Computed values

- CdSiP2 in I-42d, +1% uniaxial strain along [100]: PET-OMAD-S (machine-learned potential) (remark: without LO-TO splitting) maximum zone-center phonon frequency (no LO-TO splitting) 470 1/cm
- NiZn2ScB in P4/mmm, No. 123: SevenNet-0 (machine-learned potential) shear modulus (VRH average) 55.25 GPa, Young's modulus (Voigt–Reuss–Hill average) 148.7 GPa, second-order elastic constant C11 341.6 GPa, second-order elastic constant C12 75.96 GPa, second-order elastic constant C13 83.78 GPa, second-order elastic constant C33 278.6 GPa
- Ag8Cu in I4/mmm, No. 139: DFT-PBEsol lowest zone-centre optic mode frequency (negative when imaginary) 85.18 1/cm
- HgBa2O3 in R-3m, No. 166: mBJ calculated bandgap energy 3.41 eV
- LaCaNaCl6 in P3, No. 143: PET-MAD-S 1.6 (machine-learned potential) (remark: without LO-TO splitting) maximum zone-center phonon frequency (no LO-TO splitting) 240 1/cm
- MgFrI3 in P6_3/mmc, No. 194: PET-MAD-S 1.6+D3(BJ) (machine-learned potential) K_0 14 GPa
- alpha-Sn: r2SCAN+rVV10 mean atomic volume 34.9 A^3/atom; vs measured: volume 34.19 Å³/atom (diffraction)
- Al6Pt4NbTa in I4/mmm, No. 139: r2SCAN+rVV10 ΔE_f -0.77 eV/atom
- AlIn3SbPAs2 in Cm, No. 8: LAK electron band mass 0.09 mₑ
- Ge3Si3C2 in Pmm2: DFT (LDA) mean atomic volume 15.5 A^3/atom
- V2CSe2 in R-3m, No. 166: HSE06+D3(BJ) lowest zone-centre optic mode frequency (negative when imaginary) 119.6 1/cm
- Ti5Zn in P-6m2, No. 187: HSEsol calculated bandgap energy 0.00 eV
- Ag2BaGeSi in Fmm2, No. 42: hybrid DFT (HSE06) mean atomic volume 22.5 A^3/atom
- B4P2AsSb in P-4m2, No. 115: MGGAC electron band mass 0.32 mₑ
- Tl2MoNaF6 in Fm-3m, No. 225: DD-r2SCANH magnetic moment per atom 0.30 μB/atom
- ZnCu2GeS3Te in Cm, No. 8: hybrid DFT (HSE06) minimum distance from Cu to its nearest neighbors 2.320 Å, maximum first-shell Cu–neighbour separation r_max 2.572 Å
- Sn3GeO8 in P-4m2, No. 115, at a pressure of 2.5 GPa: DFT-PBEsol mean atomic volume 12.8 A^3/atom
- Bi2Ag2S3Se in C2, No. 5: DFT (r2SCAN) mean atomic volume 23.6 A^3/atom
- Mo2V3 in R-3m, No. 166, at a pressure of 12 GPa: mBEEF mean atomic volume 13.3 A^3/atom
- Hg2SeTe in R3m, +4.5% biaxial strain in the (11-20) plane: DFT-PBEsol E(ε) − E(0) 27.29 meV/atom, avg. in-plane stress (+ = tension) 3.049 GPa
- GaPd3Mg2 in P-3m1, No. 164: PBEsol+SOC ΔE_f -0.71 eV/atom
- CdZnP4 in Pc, No. 7: SevenNet-0 (machine-learned potential) ΔE_f -0.20 eV/atom
- Cd6SeTe3S2 in C2, No. 5: DFT (r2SCAN) D(E) averaged from about 0.4 eV below to about 0.4 eV above E_F 0.116 states/eV per atom
- HfNbC in P3m1, No. 156: DFT-PBEsol mean atomic volume 14.7 A^3/atom
- BiAgF4 in I4_1/amd, No. 141: CAM-B3LYP calculated lowest direct bandgap 8.110 eV, shear modulus (VRH average) 23.32 GPa, Young's modulus (Voigt–Reuss–Hill average) 63.68 GPa, second-order elastic constant C11 108.3 GPa, second-order elastic constant C12 60.01 GPa, second-order elastic constant C13 59.48 GPa
- PtS2 in P6_3mc, No. 186, biaxially strained by +1.6% in the (0001) plane: r2SCAN+D3(BJ) E(ε) − E(0) 6.801 meV/atom, avg. in-plane stress (+ = tension) 3.543 GPa
- ScKO2 in P6_3/mmc, No. 194: r2SCAN+D3(BJ)-ATM low-frequency dielectric constant 14.7
- YWN3 in R3c, at 2.5 GPa: DSH+SOC calculated lowest direct bandgap 2.362 eV
- AlFe2La2SiC in Cm, No. 8: DFT (r2SCAN) ρ 5.904 g/cm³, nearest-neighbor distance averaged over all atoms 2.205 Å, a-axis lattice constant 11.15 Å, b-axis lattice constant 4.100 Å, cell parameter along the c axis 7.287 Å, conventional unit cell angle β 129.6 deg
- HgRh2Ca2 in Immm, No. 71: OFR2 mean atomic volume 21.1 A^3/atom
- Cr3V in Immm, No. 71: TM D(E) averaged from about 0.2 eV below to about 0.2 eV above E_F 0.531 states/eV per atom, mean carrier speed at the Fermi energy 5.226 10⁵ m/s
- Sr2NH in R3m, No. 160: HSE06+BSE binding energy of the first direct exciton 0.491 eV, energy of the lowest optically active exciton 2.403 eV